According to DFT (PBEsol), a sheet of MoSSe (remark: without LO-TO splitting) has a maximum zone-center phonon frequency (no LO-TO splitting) of 442 cm⁻¹. Measurements on unstrained CuCl (F-43m) find a highest zone-centre phonon of 173 cm⁻¹ (single crystal, 80 K, Raman). At the PBE+D3(BJ) level, zinc-blende CuCl [F-43m] (+1.5% biaxial strain in the (110) plane, other dimensions held) (remark: without LO-TO splitting) shows a maximum zone-center phonon frequency (no LO-TO splitting) of 151 cm⁻¹. According to MACE-MPA-0 (machine-learned potential), trigonal LaY₂N₃ [No. 164] (remark: without LO-TO splitting) has a maximum zone-center phonon frequency (no LO-TO splitting) of 512 cm⁻¹. When unstrained GaN (F-43m) is measured, the highest zone-centre phonon is 552 cm⁻¹. According to DFT (PBE), zinc-blende GaN [F-43m] (+2.25% uniaxial strain along [001], other dimensions held) (remark: without LO-TO splitting) has a maximum zone-center phonon frequency (no LO-TO splitting) of 498 cm⁻¹. According to SevenNet-0 (machine-learned potential), HfTaSiO6 [Imm2] (remark: without LO-TO splitting) has a maximum zone-center phonon frequency (no LO-TO splitting) of 712 cm⁻¹. When Sn (I41/amd) is measured, the highest zone-centre phonon is 125.1 cm⁻¹ (beta-Sn, body-centred tetragonal, 300 K, Raman scattering). At the DFT (PBEsol) level, β-Sn [I41/amd] (remark: without LO-TO splitting) shows a maximum zone-center phonon frequency (no LO-TO splitting) of 132 cm⁻¹. At the DFT (PBE) level, rocksalt magnesium selenide (remark: without LO-TO splitting) shows a maximum zone-center phonon frequency (no LO-TO splitting) of 173 cm⁻¹. When unstrained MoP (P-6m2) is measured, the highest zone-centre phonon is 409 cm⁻¹ (single crystal, Raman at room temperature). At the DFT (LDA) level, hexagonal MoP (molybdenum phosphide) [No. 187] (under uniaxial strain of -2.4% in the [0001] direction) (remark: without LO-TO splitting) shows a maximum zone-center phonon frequency (no LO-TO splitting) of 426 cm⁻¹. According to PET-OMat-S+D3(BJ) (machine-learned potential), SnPtS4 [P3m1] (remark: without LO-TO splitting) has a maximum zone-center phonon frequency (no LO-TO splitting) of 366 cm⁻¹. According to DFT (r2SCAN), orthorhombic RbOH (rubidium hydroxide) [No. 63] (+2% (001) biaxial strain) (remark: without LO-TO splitting) has a maximum zone-center phonon frequency (no LO-TO splitting) of 3782 cm⁻¹. At the CHGNet 0.3.0 (machine-learned potential) level, tetragonal SrFeCO₂ [No. 123] (remark: without LO-TO splitting) shows a maximum zone-center phonon frequency (no LO-TO splitting) of 457 cm⁻¹. At the CHGNet 0.3.0 (machine-learned potential) level, monoclinic ordered Cd₀.₇₅Zn₀.₂₅Se [No. 6] (remark: without LO-TO splitting) shows a maximum zone-center phonon frequency (no LO-TO splitting) of 165 cm⁻¹. In the lab, unstrained CoSi (B20 cubic, P213) shows a highest zone-centre phonon of 423.4 cm⁻¹ (single crystal, 40 K, inelastic neutron scattering). According to PET-OMAD-S (machine-learned potential), B20 cobalt monosilicide (+0.5% (001) biaxial strain) (remark: without LO-TO splitting) has a maximum zone-center phonon frequency (no LO-TO splitting) of 431 cm⁻¹. According to PET-OMat-S (machine-learned potential), orthorhombic Ni₆GeSi₅ [No. 25] (remark: doubtful: it relaxed to a cell whose proportions differ from the given one's by over 8%; without LO-TO splitting) has a maximum zone-center phonon frequency (no LO-TO splitting) of 410 cm⁻¹. At the r2SCAN+rVV10 level, rhombohedral ordered Mg₀.₅Zn₀.₅GeO₃ [No. 146] (remark: without LO-TO splitting) shows a maximum zone-center phonon frequency (no LO-TO splitting) of 716 cm⁻¹. According to vdW-DF-C09, LiZnN [F-43m] (remark: without LO-TO splitting) has a maximum zone-center phonon frequency (no LO-TO splitting) of 531 cm⁻¹. According to SevenNet-0 (machine-learned potential), trigonal PtCoPd [No. 156] (remark: without LO-TO splitting) has a maximum zone-center phonon frequency (no LO-TO splitting) of 232 cm⁻¹. According to DFT (PBE), Hg2ZnTe3 [C2] (+0.5% uniaxial strain along [100]) (remark: without LO-TO splitting) has a maximum zone-center phonon frequency (no LO-TO splitting) of 182 cm⁻¹. According to DFT (PBE), CuAu-ordered InGaSb2 [P-4m2] (-2.4% uniaxial strain along [100]) (remark: without LO-TO splitting) has a maximum zone-center phonon frequency (no LO-TO splitting) of 203 cm⁻¹. According to DFT (PBEsol), trigonal ordered Hg₀.₅Zn₀.₅Te [No. 156] (remark: without LO-TO splitting) has a maximum zone-center phonon frequency (no LO-TO splitting) of 172 cm⁻¹. According to PET-OMat-S (machine-learned potential), orthorhombic InBAsSb [No. 25] (remark: doubtful: it relaxed to a cell whose proportions differ from the given one's by over 8%; without LO-TO splitting) has a maximum zone-center phonon frequency (no LO-TO splitting) of 570 cm⁻¹. According to PET-OMAD-S (machine-learned potential), SnGeO4 [I-4m2] (-1.2% uniaxial strain along [001]) (remark: without LO-TO splitting) has a maximum zone-center phonon frequency (no LO-TO splitting) of 778 cm⁻¹. According to PET-OMat-S (machine-learned potential), orthorhombic AuPdAl₄ [No. 66] (remark: without LO-TO splitting) has a maximum zone-center phonon frequency (no LO-TO splitting) of 294 cm⁻¹. As measured, Si (diamond, Fd-3m) at ambient pressure has a highest zone-centre phonon of 520.2 cm⁻¹ (single crystal, 298 K, Raman scattering). According to DFT (PBEsol), Si [Ia-3] (at 3 GPa) (remark: without LO-TO splitting) has a maximum zone-center phonon frequency (no LO-TO splitting) of 491 cm⁻¹. At the MACE-MPA-0 (machine-learned potential) level, trigonal Co₂OS [No. 156] (remark: doubtful: it relaxed to a cell whose proportions differ from the given one's by over 8%; without LO-TO splitting) shows a maximum zone-center phonon frequency (no LO-TO splitting) of 342 cm⁻¹. When GeO2 (P42/mnm) is measured, the highest zone-centre phonon is 870 cm⁻¹ (rutile, single crystal, nonpolarized backscattering Raman). According to r2SCAN+D3(BJ)-ATM, rutile GeO2 [P42/mnm] (remark: without LO-TO splitting) has a maximum zone-center phonon frequency (no LO-TO splitting) of 861 cm⁻¹. As measured, AgGaO2 (3-layer polytype, R-3m) has a highest zone-centre phonon of 674 cm⁻¹ (powder, Raman). According to DFT (PBE), 2H-silver gallium oxide (remark: without LO-TO splitting) has a maximum zone-center phonon frequency (no LO-TO splitting) of 652 cm⁻¹. Experiment gives BaSi2 (orthorhombic, Pnma) a highest zone-centre phonon of 486 cm⁻¹ (film, Raman microscopy). According to PET-MAD-S 1.6 (machine-learned potential), trigonal BaSi2 [P-3m1] (-3% biaxial strain in the (0001) plane) (remark: without LO-TO splitting) has a maximum zone-center phonon frequency (no LO-TO splitting) of 462 cm⁻¹. At the DFT (PBE) level, rhombohedral NaNCO [No. 160] (under uniaxial strain of +1.6% in the [0001] direction) (remark: without LO-TO splitting) shows a maximum zone-center phonon frequency (no LO-TO splitting) of 2242 cm⁻¹. At the MACE-MPA-0 (machine-learned potential) level, tetragonal SrPbTi₂O₆ [No. 121] (remark: without LO-TO splitting) shows a maximum zone-center phonon frequency (no LO-TO splitting) of 773 cm⁻¹. According to PET-MAD-S 1.6 (machine-learned potential), orthorhombic ordered In₀.₅Al₀.₅Bi [No. 47] (remark: without LO-TO splitting) has a maximum zone-center phonon frequency (no LO-TO splitting) of 151 cm⁻¹. Measurements on unstrained NbAs (body-centred tetragonal, non-centrosymmetric (C4v), I41md) find a highest zone-centre phonon of 275 cm⁻¹ (single crystal, 300 K, Raman spectroscopy). At the DFT (PBEsol) level, tetragonal NbAs (niobium arsenide) [No. 109] (+2.4% (001) biaxial strain, out-of-plane dimension fixed) (remark: without LO-TO splitting) shows a maximum zone-center phonon frequency (no LO-TO splitting) of 248 cm⁻¹.